First-principles data

| formula | space group | system | method | remark | result | observed |
|---|---|---|---|---|---|---|
| rhombohedral Al₂Mo₃Nb₃ | R32 | under biaxial strain of +2% in the (0001) plane, other dimensions fixed | DFT-PBEsol | - | density of states within about 0.2 eV of the Fermi level 0.961 states/eV per atom; energy relative to the unstrained cell 16.05 meV/atom; mean in-plane stress, positive in tension 8.209 GPa | - |
| monoclinic ordered Zr₀.₅Ti₀.₅Si | P2₁/m | - | DFT-PBEsol | - | density of states within about 0.2 eV of the Fermi level 0.309 states/eV per atom | - |
| monoclinic WZrHf₂C₄ | C2/m | - | DFT (r2SCAN) | - | density of states within about 0.2 eV of the Fermi level 0.282 states/eV per atom | - |
| fcc Ta | - | - | r2SCAN+rVV10 | - | density of states within about 0.2 eV of the Fermi level 1.095 states/eV per atom; mean Fermi velocity 5.899 10⁵ m/s | - |
| hexagonal Pd₃Ti₃GeSi₂ | P6̄2m | biaxially strained by -1.2% in the (0001) plane | SCAN | - | density of states within about 0.2 eV of the Fermi level 0.492 states/eV per atom | - |
| Zr₂CS MAX phase | - | biaxially strained by +1.2% in the (112̄0) plane | DFT-PBEsol | - | density of states within about 0.2 eV of the Fermi level 0.197 states/eV per atom; energy relative to the unstrained cell 4.852 meV/atom; mean in-plane stress, positive in tension 4.346 GPa | - |
| B2 NiAl | Pm-3m | at 3 GPa | DFT-PBEsol | - | density of states within about 0.2 eV of the Fermi level 0.406 states/eV per atom; mean Fermi velocity 7.096 10⁵ m/s | - |
| rhombohedral SnLuPBr | R3m | uniaxial [0001] strain of -1.5% | DFT (LDA) | - | density of states within about 0.2 eV of the Fermi level 0.633 states/eV per atom; mean Fermi velocity 2.441 10⁵ m/s | - |
| Pd2GeSi | P21/m | +2.25% biaxial strain in the (010) plane | DFT-PBEsol | - | density of states within about 0.2 eV of the Fermi level 0.277 states/eV per atom; energy relative to the unstrained cell 3.533 meV/atom; mean in-plane stress, positive in tension 1.849 GPa | - |
| rhombohedral AuNiMn₂As₂ | R3m | - | LAK | - | density of states within about 0.2 eV of the Fermi level 0.215 states/eV per atom; spin polarisation near the Fermi level 77.27 %; largest spin moment on one atom 4.217 μB | - |
| hexagonal GaCr₄SiC₂ | P6̄m2 | - | DFT (r2SCAN) | - | density of states within about 0.2 eV of the Fermi level 0.800 states/eV per atom | - |
| ordered ZrTe₁.₅Se₀.₅ | - | two-dimensional crystal | DFT (r2SCAN) | - | density of states within about 0.2 eV of the Fermi level 0.153 states/eV per atom | - |
| orthorhombic Ag₃Au | Cmmm | uniaxial [001] strain of +1.5% | DFT-PBE | - | density of states within about 0.2 eV of the Fermi level 0.280 states/eV per atom; uniaxial stress, positive in tension 1.580 GPa | - |
| Mo4GaCP2 | P-3m1 | - | DFT (r2SCAN) | - | density of states within about 0.2 eV of the Fermi level 0.577 states/eV per atom | - |
| SnSi3CGe3 | Pmm2 | -3.6% biaxial strain in the (001) plane, other dimensions held | rSCAN | - | density of states within about 0.2 eV of the Fermi level 0.113 states/eV per atom | - |
| orthorhombic NiCoW₂ | Pmmm | under biaxial strain of +2.25% in the (001) plane, other dimensions fixed | revTPSS | - | density of states within about 0.2 eV of the Fermi level 0.780 states/eV per atom; mean Fermi velocity 3.539 10⁵ m/s | - |
| half-Heusler BiCuMg | - | biaxially strained by +0.75% in the (110) plane | DFT-PBEsol | - | density of states within about 0.2 eV of the Fermi level 0.199 states/eV per atom; mean Fermi velocity 7.645 10⁵ m/s; energy relative to the unstrained cell 0.808 meV/atom; mean in-plane stress, positive in tension 0.829 GPa | - |
| rock salt InSb | - | - | DFT-PBE | - | density of states within about 0.2 eV of the Fermi level 0.670 states/eV per atom; mean Fermi velocity 9.570 10⁵ m/s | - |
| TaWCo3Cu | R3m | -0.5% biaxial strain in the (0001) plane | DFT-PBE | - | density of states within about 0.2 eV of the Fermi level 1.293 states/eV per atom; energy relative to the unstrained cell 0.902 meV/atom; mean in-plane stress, positive in tension -2.348 GPa | - |
| In2CN | R-3m | on the lattice of Sc2CN | RPBE | - | density of states within about 0.2 eV of the Fermi level 0.404 states/eV per atom; mean Fermi velocity 5.216 10⁵ m/s | - |
| RuIr3GeSi3 | R3 | on the lattice of RuCo3GeSi3 | DFT (LDA) | - | density of states within about 0.2 eV of the Fermi level 0.465 states/eV per atom | - |
| rhombohedral Bi₂MnP₂I₂ | R3̄m | biaxially strained by -0.5% in the (0001) plane | DFT (LDA) | doubtful | density of states within about 0.2 eV of the Fermi level 0.358 states/eV per atom; spin polarisation near the Fermi level -14.06 % | - |
| cubic PdSi | Pm3̄m | - | DFT-PBE | - | density of states within about 0.2 eV of the Fermi level 0.331 states/eV per atom | - |
| rock salt FeO | - | - | DFT-PBEsol | - | density of states within about 0.2 eV of the Fermi level 0.644 states/eV per atom; mean Fermi velocity 3.162 10⁵ m/s; spin polarisation near the Fermi level -97.87 %; largest spin moment on one atom 3.589 μB | ordered moment 4.03 μB (for Fe, for the composition Fe₀.₉₉O, at 8 K, by neutron diffraction, on a powder) |
| monoclinic PdCo₂HfSi₄ | Pm | - | DFT (r2SCAN) | - | density of states within about 0.2 eV of the Fermi level 0.392 states/eV per atom | - |
| rammelsbergite (NiAs₂) | - | under biaxial strain of +2.4% in the (001) plane, other dimensions fixed | LDA (VWN) | - | density of states within about 0.2 eV of the Fermi level 0.428 states/eV per atom | - |
| cubic ordered Zr₀.₂₅Ti₀.₇₅N | Pm3̄m | - | LDA (VWN) | - | density of states within about 0.2 eV of the Fermi level 0.415 states/eV per atom | - |
| rhombohedral TiBiO₃ | R3m | - | TPSS | - | density of states within about 0.2 eV of the Fermi level 0.635 states/eV per atom | - |
| orthorhombic NiPdPtFe | Pmmm | biaxially strained by -1.5% in the (010) plane | DFT-PBEsol | - | density of states within about 0.2 eV of the Fermi level 0.926 states/eV per atom; mean Fermi velocity 3.101 10⁵ m/s; spin polarisation near the Fermi level -54.82 %; largest spin moment on one atom 3.112 μB; energy relative to the unstrained cell 5.701 meV/atom; mean in-plane stress, positive in tension -4.692 GPa | - |
| hexagonal ReNbS₂Te₂ | P6̄m2 | - | rev-vdW-DF2 | - | density of states within about 0.2 eV of the Fermi level 1.023 states/eV per atom | - |
| tetragonal NbTiO₄ | I4̄m2 | biaxially strained by +1.2% in the (001) plane | rSCAN | - | density of states within about 0.2 eV of the Fermi level 0.456 states/eV per atom; spin polarisation near the Fermi level 68.79 %; largest spin moment on one atom 0.440 μB | - |
| trigonal Cu₃VTi₂ | P3m1 | fixed Ti₂TaCu₃ cell | r2SCAN+SOC | - | density of states within about 0.2 eV of the Fermi level 1.034 states/eV per atom | - |